DFT results

| Formula | Symmetry | Case | expt. | Functional | Remark | Result |
|---|---|---|---|---|---|---|
| 3R-niobium diselenide | - | sheet, number of layers: 1 | NbSe2 (P63/mmc): work function = 5.9 eV | DFT (r2SCAN) | - | electron work function 5.7 eV |
| Al2GaN4Sc | P4mm, #99 | - | - | PET-OMAD-S (machine-learned potential) | - | ΔHf -1.2 eV atom⁻¹ |
| MoSeTe | Pm | Sb substituting for Te (site 3 of 4), 25% Sb | - | r2SCAN+D3(BJ) | - | average distance from the dopant site to its 3 nearest neighbors 2.766 Å |
| AlGaIn2O6 | R-3, #148 | - | - | DFT (PBEsol) | - | elastic stiffness c13 70.02 GPa; elastic stiffness c33 211.2 GPa; elastic stiffness c44 73.17 GPa; Poisson's ratio νH in the Hill approximation 0.268; isotropic aggregate VP 6.415 km/s; polycrystalline transverse sound velocity 3.609 km/s |
| ordered Ru2As0.5P0.5 | P4mm, #99 | tin at the arsenic position (Sn_As), 1 in every 4 substituted | - | revTPSS | doubtful: it includes the strain energy of another functional's geometry | energy of substitution 0.9 eV |
| AsAuP2Se7 | C2, #5 | - | - | DFT (LDA) | doubtful: the gap is so narrow that the bands may be inverted | average electron effective mass 0.37 mₑ |
| HgS4Se4Zn7 | Pm, #6 | - | - | HSE06@PBE | - | calculated bandgap 2.0 eV |
| Ga2NP | P3m1 | - | - | DFT (PBE) | - | density of states N(E) averaged over approximately EF ± 0.4 eV 0.076 states/eV per atom |
| ThCr2Si2-type BaPd2As2 | I4/mmm | neutral As vacancy, 25-atom cell, from the pure elements | - | MACE-MPA-0 (machine-learned potential) | - | defect formation energy 1.1 eV |
| Ga2AlNAs2 | Imm2 | Zn substituting for Ga (next to 4 As), 1 in 10 | - | PET-OMAD-S (machine-learned potential) | - | energy of substitution 0.6 eV |
| PtS2 (platinum(IV) sulfide) | P-3m1, #164 | sheet, 2L | - | PBE+D3(BJ) | - | calculated direct band gap 1.231 eV |
| BaHCl (barium hydride chloride) | - | (100) film, film thickness ~9 Å | - | PBE+D3 | - | VBM depth below vacuum 4.9 eV |
| TlGaSeTe | P-6m2 | - | - | RPBE+D3 | - | calculated electronic gap between occupied and empty levels 0.000 eV |
| GeMoSi5W2 | Cm, #8 | - | - | DFT (r2SCAN) | - | lattice parameter a 7.870 Å; unit-cell parameter b 4.565 Å; lattice constant c 7.898 Å |
| AlInMg2O10P2 | P21, #4 | - | - | DFT (PBEsol) | - | volume 13 Å3/atom |
| Ag3Sb | Pmmn, #59 | (100) facet, 7.4 Å slab | - | r2SCAN+D4 | doubtful: it includes the strain energy of another functional's geometry | specific surface energy 0.8 J/m² |
| CdI2-type ferrous iodide | - | neutral iron vacancy defect (Vac_Fe), supercell of 24 atoms | - | r2SCAN+rVV10 | - | density of states N(E) averaged over approximately EF ± 0.4 eV 0.670 states/eV per atom; electron spin polarization in an energy window around EF -21.79 %; total spin moment ms of the cell 2.554 Bohr magnetons; maximum atom-resolved spin moment 3.678 Bohr magnetons |
| TiSTe | P3m1 | sheet, 1 layer | - | DFT (LDA) | - | density of states N(E) averaged over approximately EF ± 0.2 eV 0.466 states/eV per atom |
| Ca2NH (calcium nitride hydride) | P-3m1, #164 | (11-20) facet, 7.0 Å slab | - | DFT (PBE) | - | specific surface energy 0.9 J/m² |
| FLi4N | I41/a, #88 | (001) facet, 4.9 Å slab | - | hybrid DFT (HSE06) | - | CBM depth below vacuum 1.5 eV |
| Al2CoRh | P4/mmm, #123 | - | - | DFT (PBEsol) | - | density of states N(E) averaged over approximately EF ± 0.4 eV 0.390 states/eV per atom; maximum atom-resolved spin moment 0.019 Bohr magnetons; electron spin polarization in an energy window around EF 12.20 % |
| GeMgMn | - | (001) film, ca. 13 Å thick, outermost magnesium exchanged for gallium | - | DFT (PBEsol) | - | calculated bandgap 0.0 eV |
| HfO4Sn | I41md, #109 | (110) facet, 4.8 Å slab | - | revPBE | doubtful: it includes the strain energy of another functional's geometry | specific surface energy 1.0 J/m² |
| Cl8K6Mn | Fm-3m, #225 | - | - | PET-OMat-S (machine-learned potential) | - | compression modulus 16 GPa |
| ordered Ge0.1Si0.9 | R3m, #160 | - | - | DFT (PBEsol) | - | lattice parameter a 3.861 Å; lattice constant c 47.18 Å |
| As2Cd2Sr | P-3m1, #164 | - | - | PBE+D3 | - | calculated direct band gap 0.265 eV |
| AlGaIn3N8ScY2 | Cm, #8 | - | - | PET-OMAD-S (machine-learned potential) | - | arithmetic mean of the Voigt and Reuss shear moduli 91.69 GPa; Hill Young's modulus EH 234.8 GPa; max. Γ phonon freq. (computed cell) 617.5 cm⁻¹; Poisson's ratio νH in the Hill approximation 0.281; isotropic aggregate VP 6.665 km/s; polycrystalline transverse sound velocity 3.680 km/s |
| CaCuP | P63/mmc, #194 | neutral native phosphorus interstitial (P_i), supercell of 24 atoms | - | LAK | - | density of states N(E) averaged over approximately EF ± 0.4 eV 0.261 states/eV per atom |
| alpha-quartz germania | P3121, #152 | (0001) facet, 7.7 Å slab | - | DFT (PBE) | - | specific surface energy 0.8 J/m² |
| MoB4 | Immm | (110) surface, 10.2 Å film | - | rev-vdW-DF2 | doubtful: it includes the strain energy of another functional's geometry | specific surface energy 2.3 J/m² |
| VCoNiSi3 | R3m | neutral V vacancy, 24-atom cell | - | LAK | - | calculated width of the largest electronic gap close to EF 0.306 eV; calculated electronic gap between occupied and empty levels 0.000 eV |
| ordered Sc0.75Al0.25N | R-3m, #166 | cadmium at the aluminum position (Cd_Al), 1 in every 4 substituted | - | DFT (r2SCAN) | - | lattice parameter a 3.155 Å; lattice constant c 30.57 Å; average distance from the dopant site to its 6 nearest neighbors 2.288 Å; relative change in mean atomic volume 3.002 % |